Calculated properties

## In5Al3As8 (space group Pm), neutral In vacancy (site 5 of 5), 32-atom cell
DFT-HSE06 results
theoretical width of the largest electronic gap close to EF: 0.855 eV
theoretical energy separation between the highest filled and lowest empty states: 0.000 eV

## BeCrS7Y3 (space group P63, hexagonal), S-site Br (site 2 of 3), site fraction 1/14
HISS results
remark: not the ground state; doubtful
theoretical width of the largest electronic gap close to EF: 2.391 eV

## AlGaHgS3Se (space group P1, triclinic), neutral Se antisite on the Hg site, 35-atom supercell
r²SCAN+rVV10 results
theoretical width of the largest electronic gap close to EF: 1.662 eV
theoretical energy separation between the highest filled and lowest empty states: 1.662 eV

## Mg3Ga2Si3N8 (space group P-4), neutral Mg vacancy (site 2 of 2), 32-atom cell
DFT-HSE06 results
theoretical width of the largest electronic gap close to EF: 1.622 eV
theoretical energy separation between the highest filled and lowest empty states: 1.382 eV
M_tot per cell: 2 Bohr magnetons
highest spin magnetic moment among all atomic sites: 0.364 Bohr magnetons

## O7Rb2Se2 (space group C2/c, monoclinic)
DFT-HSE06 results
theoretical width of the largest electronic gap close to EF: 5.473 eV
theoretical energy separation between the highest filled and lowest empty states: 5.473 eV

## akimotoite (MgSiO3) (space group R-3), Br substituting for O, 4.17% Br
DFT-HSE06 results
theoretical width of the largest electronic gap close to EF: 4.226 eV
theoretical energy separation between the highest filled and lowest empty states: 1.814 eV
M_tot per cell: 1 Bohr magnetons
highest spin magnetic moment among all atomic sites: 0.186 Bohr magnetons
measured: undoped MgSiO3 (enstatite, Pbca): band gap = 8.8 eV (300 K, normal-incidence specular reflectance)

## BaCuN (space group P42/mmc, tetragonal)
DFT-HSE06 results
theoretical width of the largest electronic gap close to EF: 0.279 eV
theoretical energy separation between the highest filled and lowest empty states: 0.279 eV

## palladium diselenide (space group P21/c, monoclinic)
DD-RSH-CAM results
theoretical width of the largest electronic gap close to EF: 1.159 eV
theoretical energy separation between the highest filled and lowest empty states: 1.159 eV
measured: PdSe2 (Pbca): band gap = 0.4 eV (powder, resistivity)

## AsP, 2D slab
HSEsol results
theoretical width of the largest electronic gap close to EF: 2.451 eV
theoretical energy separation between the highest filled and lowest empty states: 2.451 eV

## CdPb6Te7 (space group I4/mmm, tetragonal)
DFT-HSE06 results
theoretical width of the largest electronic gap close to EF: 0.868 eV
theoretical energy separation between the highest filled and lowest empty states: 0.868 eV

## AsB4P3 (space group P3m1, trigonal)
DFT (LDA) results
theoretical width of the largest electronic gap close to EF: 0.950 eV
theoretical energy separation between the highest filled and lowest empty states: 0.950 eV

## Al6GaN7 (space group Imm2, orthorhombic)
DD-RSH-CAM results
theoretical width of the largest electronic gap close to EF: 5.494 eV
theoretical energy separation between the highest filled and lowest empty states: 5.494 eV